First-principles data

Task: estimate the MACE-MPA-0 (machine-learned potential) result for BiSnIn₂Cu (P3m1).
Answer: enthalpy of formation 0.08 eV atom⁻¹

Task: estimate the r2SCAN+rVV10 result for AlCuPt₂ (I4/mmm).
Answer: average volume per atom 13.6 Å3/atom

Task: estimate the PBEsol result for TiSnO4 (Cmmm).
Answer: highest phonon frequency at q = 0 for the cell used in the calculation 761.0 cm⁻¹

Q: What does r2SCAN give for SnAu₂Pd₂ (I4/mmm) (on the lattice of Pd2Au2Al)?
A: The calculated band gap Eg is 0.00 eV.

Task: estimate the PBEsol result for HgLiFrSe₂ (I4̄m2).
Answer: calculated band gap Eg 0.75 eV

Q: What does SevenNet-0 (machine-learned potential) give for V₂Hf₂CN₃ (P4/mmm)?
A: The average volume per atom is 10.5 Å3/atom.

Q: What does EAM (force field) give for AlMgPt₆ (Fm3̄m)?
A: The average volume per atom is 15.3 Å3/atom.

Q: What does vdW-DF-C09 give for Cd5Hg2S6Se (Imm2) (remark: doubtful: it includes the strain energy of another functional's geometry)?
A: The enthalpy of formation is -0.60 eV atom⁻¹.

Task: estimate the PET-OMAD-S (machine-learned potential) result for Li₃HF₂ (C2/c).
Answer: average volume per atom 8.0 Å3/atom

Task: estimate the PBEsol result for Au₄Nb (I4/m) (-2.4% uniaxial strain along [001]).
Answer: average volume per atom 16.9 Å3/atom

Task: estimate the PBEsol result for AlGaZn₃S₆ (R3m).
Answer: average volume per atom 19.0 Å3/atom

Task: estimate the HSE12s result for MnBa₂TeO₆ (Fm3̄m) (remark: not the ground state).
Answer: maximum spin magnetic moment on a single atom 4.491 Bohr magnetons
When MnBa2TeO6 (Fm-3m) is measured, the ordered moment is 4.34 μB (for Mn, 2.1 K, neutron powder diffraction).

Q: What does LDA give for LiO (P4₂/mnm) (at 6 GPa) (remark: without LO-TO splitting)?
A: The highest Γ-point phonon frequency is 909 cm⁻¹.
Experimentally, LiO (P63/mmc) at ambient pressure has a highest zone-centre phonon of 790 cm⁻¹ (powder, Raman).

Task: estimate the PBEsol result for Hg₂SiS₄ (I4̄2m).
Answer: B0 35 GPa

Q: What does r2SCAN+D3(BJ)-ATM give for SnAl₂Se (I4̄2d)?
A: The average volume per atom is 26.6 Å3/atom.

Q: What does PBEsol give for MgB₂SiO₆ (R3̄) (remark: doubtful)?
A: The hole effective mass mh* harmonically averaged over directions is 1.384 m_0.

Q: What does PBEsol give for GaAgYCa (F4̄3m)?
A: The density of states within about 0.2 eV of the Fermi energy is 0.563 states/eV per atom, the average band velocity magnitude at EF is 5.050 10⁵ m/s, the polycrystalline shear modulus in the Voigt-Reuss-Hill approximation is 28.33 GPa, the Young's modulus (Voigt–Reuss–Hill average) is 73.31 GPa, the elastic stiffness coefficient c11 is 79.57 GPa and the elastic stiffness coefficient c12 is 49.15 GPa.

Q: What does LDA give for GaTi₃C (Pm3̄m)?
A: The density of states within about 0.4 eV of the Fermi energy is 0.627 states/eV per atom.

Task: estimate the PBEsol+D3(BJ) result for β-Sn.
Answer: ρλ figure of merit for basal-plane transport 7.980 10⁻¹⁶ Ω m² and ρ × λ parallel to the c axis 8.900 10⁻¹⁶ Ω m²

Q: What does HSE06 give for NbVO5 (Pmn21) (+0.8% biaxial strain in the (001) plane)?
A: The calculated Eg (direct) is 3.611 eV.

Q: What does PBEsol+SOC give for CuTiF6 (Fm-3m)?
A: The density of states within about 0.2 eV of the Fermi energy is 0.447 states/eV per atom, the maximum spin magnetic moment on a single atom is 0.770 Bohr magnetons and the maximum magnitude of the site-projected orbital moment is 0.120 Bohr magnetons.

Task: estimate the SCAN+rVV10 result for Si₄GeSn₃ (Pmm2).
Answer: average volume per atom 25.1 Å3/atom

Task: estimate the r2SCAN result for Mg3ZrIr4 (P4/mmm).
Answer: average volume per atom 15.5 Å3/atom

Task: estimate the BLYP result for GeSi₄ (I4̄m2).
Answer: softest optical mode frequency at q = 0 (negative if unstable) 87.19 cm⁻¹

Q: What does LDA give for GaPd₂Si (P4/mmm)?
A: The density of states within about 0.2 eV of the Fermi energy is 0.310 states/eV per atom and the average band velocity magnitude at EF is 8.171 10⁵ m/s.

Q: What does PBEsol give for Tl₂ThF₆ (P6̄2m)?
A: The enthalpy of formation is -3.07 eV atom⁻¹.

Q: What does r2SCAN+SOC give for SnSi3 (P2/m)?
A: The average volume per atom is 23.4 Å3/atom.

Task: estimate the HSE06 result for AlGa₂B₂Sb₅ (R3m).
Answer: calculated Eg (direct) 0.209 eV

Task: estimate the PET-OMat-S (machine-learned potential) result for Nb5Cu (P4/mmm).
Answer: polycrystalline shear modulus in the Voigt-Reuss-Hill approximation 30.47 GPa, Young's modulus (Voigt–Reuss–Hill average) 86.22 GPa, elastic stiffness coefficient c11 222.6 GPa, elastic stiffness coefficient c12 152.6 GPa, elastic stiffness coefficient c13 128.0 GPa and elastic stiffness coefficient c33 258.4 GPa

Q: What does r2SCAN+rVV10 give for GaPd₂AlSr (I4̄m2)?
A: The density of states within about 0.2 eV of the Fermi energy is 0.470 states/eV per atom.

Task: estimate the PBEsol result for Ba3TiZr2O9 (P-3m1).
Answer: B0 168 GPa

Q: What does r2SCAN give for Pd₄Rh₂La (I4/mmm)?
A: The average volume per atom is 17.0 Å3/atom.